Calculated properties

Cs2GeI6 (Fm-3m) (-1.2% uniaxial strain along [110]) was studied in PBEsol, where its density equals 5.035 g/cm³, its mean distance to the nearest neighbour equals 3.031 Å, its shortest distance from Ge to its first shell of neighbours equals 2.766 Å and its longest distance from Ge to its first shell of neighbours equals 2.770 Å. An atomically thin sheet of MnCrS₂Br₂ (using the CoCrS₂Br₂ cell parameters) was studied in PBEsol, where its net moment equals 1.00 μB/atom. Sr₂ZrRuO₆ (No. 127) (uniaxially strained by +1% along [110]) was studied in LDA, where its mean transverse strain equals -0.270 %. Li₃AuO₃ (No. 136) was studied in PBE, where its energy of formation equals -1.42 eV/atom. Within LDA, Ti₄Si₃Ge (No. 10) is found to have a density of states within about 0.2 eV of the Fermi level of 0.492 states/eV per atom. In₅N₂Sb₃ (No. 119) (-0.8% biaxial strain parallel to (001)) was studied in PET-OMat-S (machine-learned potential), where its volume equals 26.7 Å³/atom. Within HSE06@PBE, CdZnW₂O₈ (No. 3) (using the MgZnW₂O₈ cell parameters) is found to have a theoretical smallest direct gap of 4.728 eV. Within LDA, MoFe₂B₄ (No. 71) (uniaxially strained by -1% along [010]) is found to have a density of states within about 0.2 eV of the Fermi level of 0.604 states/eV per atom, a spin polarisation near the Fermi level of -58.31 % and a largest spin moment on one atom of 0.659 μB. Within PBE0, Sc₄InAlN₆ (No. 12) (uniaxially strained by -2% along [001]) is found to have a theoretical band gap of 2.68 eV. Within HSEsol, an atomically thin sheet of HfSnS₂Se₂ (+1.5% uniaxial strain along the shortest lattice vector) (remark: doubtful) is found to have an electron affinity of 6.16 eV. CoAl2 (P-3m1) was studied in PBEsol, where its longitudinal speed of sound in a polycrystal equals 6.696 km/s, its transverse speed of sound in a polycrystal equals 3.698 km/s and its elastic Debye temperature equals 518.1 K. Within PBEsol, W₂CrTeO₁₂ (No. 44) (remark: doubtful) is found to have a mean electron mass of 0.93 m_e. Within PBEsol, Co₂AlSi₂ (No. 164) is found to have a density of states within about 0.2 eV of the Fermi level of 0.289 states/eV per atom. Ca₂HfGeO₆ (No. 123) was studied in PBEsol (remark: doubtful), where its hole mass (harmonic mean over directions) equals 1.353 m_e. An atomically thin sheet of HfSe₃ (using the HfTe₃ cell parameters) was studied in PBEsol, where its mean distance to the nearest neighbour equals 2.536 Å, its height between the outermost atoms equals 5.865 Å and its mean distance from the Se site to its 4 nearest neighbours equals 2.842 Å. An atomically thin sheet of CaCdCl₄ (uniaxial strain of -1.5% in the sheet plane, transverse to the shortest primitive vector) was studied in HSE06, where its electron affinity equals 3.50 eV. An atomically thin sheet of W₂MoTe₂SSe₃ was studied in PBE (remark: doubtful), where its electron affinity equals 3.57 eV. In₄SbP₃ (No. 215) (+3% biaxial strain parallel to (001)) was studied in PBEsol, where its energy relative to the unstrained cell equals 11.22 meV/atom and its mean in-plane stress, positive in tension equals 2.140 GPa. Within r2SCAN, Co₂Ni (No. 164) is found to have a lattice constant a of 2.464 Å, a lattice constant c of 6.062 Å, a density of 9.202 g/cm³ and a mean distance to the nearest neighbour of 2.452 Å. MgHgSeTe (No. 25) was studied in PBE, where its shear modulus (Hill average) equals 13.51 GPa, its Young's modulus (Hill average) equals 36.23 GPa, its Poisson's ratio (Hill average) equals 0.341, its longitudinal speed of sound in a polycrystal equals 3.167 km/s and its transverse speed of sound in a polycrystal equals 1.555 km/s. Li₂MgSnGe₂ (No. 160) was studied in PET-OMat-S (machine-learned potential), where its energy of formation equals -0.24 eV/atom. Within PBE, BaNi2PAs (P4mm) (-0.8% uniaxial strain along [110]) is found to have a net moment of 0.09 μB/atom. Within PET-OMat-S (machine-learned potential), MnS (R-3m) (+2.4% biaxial strain in the (0001) plane) is found to have an energy relative to the unstrained cell of 5.974 meV/atom and a mean in-plane stress, positive in tension of 2.112 GPa. Within LDA, CsNa5S6 (Amm2) is found to have an energy of formation of -0.89 eV/atom. Within PBEsol, cubic RbCaF₃ is found to have a shear modulus (Hill average) of 28.28 GPa, a Young's modulus (Hill average) of 72.15 GPa, an elastic constant C11 of 117.2 GPa, an elastic constant C12 of 21.87 GPa and an elastic constant C44 of 19.66 GPa. In experiments on RbCaF3 (Pm-3m), the shear modulus is 27.28 GPa (perovskite, 298 K, Hill average of measured single-crystal constants, ultrasonic pulse). Ba₂ZrMnO₆ (No. 123) was studied in PBE (remark: not the ground state), where its theoretical band gap equals 0.00 eV. NiPSe₃ (No. 146) (+1.5% biaxial strain parallel to (0001), zero out-of-plane strain) was studied in rev-vdW-DF2 (remark: doubtful: the gap is so narrow that the bands may be inverted), where its mean electron mass equals 0.65 m_e. Within PBEsol, Fe₂NF (No. 166) is found to have a volume of 10.3 Å³/atom. CdHg₃Br₈ (No. 111) was studied in PET-OMat-S+D3(BJ) (machine-learned potential) (remark: without LO-TO splitting), where its top optical phonon equals 183 cm-1. Rb2PbO2 (P212121) was studied in MACE-MPA-0 (machine-learned potential), where its bulk modulus equals 14 GPa. Within PET-OMat-S (machine-learned potential), La₃YAl₄O₁₂ (No. 229) (at p = 6 GPa) is found to have a lowest optical phonon at the zone centre (negative if imaginary) of -125.5 cm⁻¹. LiCuVO4 (Imma) (-4.5% biaxial strain in the (010) plane) was studied in HSE06, where its largest spin moment on one atom equals 0.747 μB. Experiment gives unstrained LiCuVO4 (orthorhombically distorted inverse spinel, Imma) an ordered moment of 0.31 μB (single crystal, for Cu, elastic neutron diffraction).